1. Al5N4As (space group R-3m, rhombohedral): LDA density of states N(E) averaged over approximately EF ± 0.2 eV 0.098 states/eV per atom
2. H4GeNI3 (space group R3): rev-vdW-DF2 (remark: doubtful: it relaxed to a cell whose proportions differ from the given one's by over 8%) ΔEf -0.52 eV per atom
3. In2Al4N3P3 (space group Cm, monoclinic): MACE-MPA-0 (machine-learned potential) (remark: without LO-TO splitting) highest Γ-point phonon frequency 611 cm⁻¹
4. NbMoS4 (space group P-3m1, trigonal), with the lattice vectors of NbMoSe4: rev-vdW-DF2 density of states N(E) averaged over approximately EF ± 0.4 eV 0.393 states/eV per atom
5. NiRhAl2 (space group Imm2, orthorhombic), with the lattice vectors of NiAgAl2: LDA density of states N(E) averaged over approximately EF ± 0.2 eV 0.660 states/eV per atom, Fermi velocity averaged over the Fermi surface 3.725 10⁵ m/s
6. ordered Cd2Se0.5S0.5Po (space group Aem2, orthorhombic): HSE06 density 6.281 g/cm^3, avg. NN distance rNN 2.664 Å, a 9.057 Å, cell length b 9.030 Å, unit-cell parameter c 12.65 Å
7. β-UCdO4, under uniaxial strain of +2.4% in the [001] direction: SCAN cell volume per atom 14.2 Å3/atom; vs experimental value: unstrained UCdO4 (Cmmm): volume 14.09 Å³/atom (diffraction)
8. Li4IrO4 (space group I4/m, tetragonal): PBEsol (remark: not the ground state; doubtful) electron band mass 3.54 m₀
9. bcc Ru: MS-PBEl cell volume per atom 13.9 Å3/atom; vs experimental value: Ru (P63/mmc): volume 13.57 Å³/atom (diffraction)
10. TaRhAl5 (space group P4/mmm, tetragonal), with the lattice vectors of ZrRhAl5: SOGGA elastic stiffness constant C33 198.4 GPa, elastic stiffness constant C44 68.87 GPa, VRH Poisson's ratio 0.275, longitudinal sound velocity vl (polycrystalline) 5.730 km s⁻¹, vt (polycrystal) 3.192 km s⁻¹, θD from the mean sound velocity 414.7 K
11. Ca2CPNIBr (space group Pm, monoclinic): PBEsol orientationally averaged effective hole mass (harmonic average) 1.496 m₀
12. In2Ge3S3Te3 (space group R3m, rhombohedral): rVV10 cell volume per atom 26.6 Å3/atom
13. Na2MnSnSe4 (space group I-4): DD-PBE0 reflectivity at 589 nm 25.97 %, refractive index at a wavelength of 589 nm 3.060, absorption index k at 589 nm 0.223, refractive index at a wavelength of 193 nm 2.150, absorption index k at 193 nm 1.643
14. La3AsS3 (space group P21/m), +1.6% uniaxial strain along [001]: HSE06 calculated electronic band gap 0.84 eV
15. Ba2Ru2AsPF2 (space group Imma), +4.5% shear strain between [100] and [001]: PET-OMAD-S (machine-learned potential) strain energy 4.879 meV/atom, shear component of the stress tensor 1.776 GPa
16. Ga2Al2BP5 (space group R3m, rhombohedral): PBEsol cell volume per atom 18.5 Å3/atom
17. trigonal BaSi2 (space group P-3m1, trigonal), under uniaxial strain of -1.6% in the [11-20] direction: rSCAN density of states N(E) averaged over approximately EF ± 0.2 eV 0.283 states/eV per atom, Fermi velocity averaged over the Fermi surface 5.835 10⁵ m/s
18. NbW2AgAl5 (space group C2, monoclinic), under biaxial strain of +1% in the (100) plane, other dimensions fixed: r2SCAN avg. NN distance rNN 2.638 Å, minimum first-shell distance around Ag 2.478 Å, maximum first-shell bond length around silver 3.042 Å
19. MgSnS2 (space group P4/nmm, tetragonal): SOGGA (remark: without LO-TO splitting) highest Γ-point phonon frequency 400 cm⁻¹
20. Fr2KInCl6 (space group Fm-3m): PET-MAD-S 1.6 (machine-learned potential) ΔEf -1.99 eV per atom
21. UBi2O6 (space group P-3m1, trigonal): r2SCAN orientationally averaged effective hole mass (harmonic average) 1.407 m₀
22. CsTlTcFCl5 (space group P42mc): PBEsol cell volume per atom 25.8 Å3/atom
23. Mg2Zn3O5 (space group Imm2), -1.5% biaxial strain in the (001) plane: rigid-ion Morse (force field) strain energy 1.315 meV/atom, average of the two in-plane principal stresses (tension taken as positive) -1.227 GPa
24. Zr2WTi2C5 (space group R-3m), R-3m order with 25% unlike pairs: PET-MAD-S 1.6 (machine-learned potential) θD from the mean sound velocity 682.8 K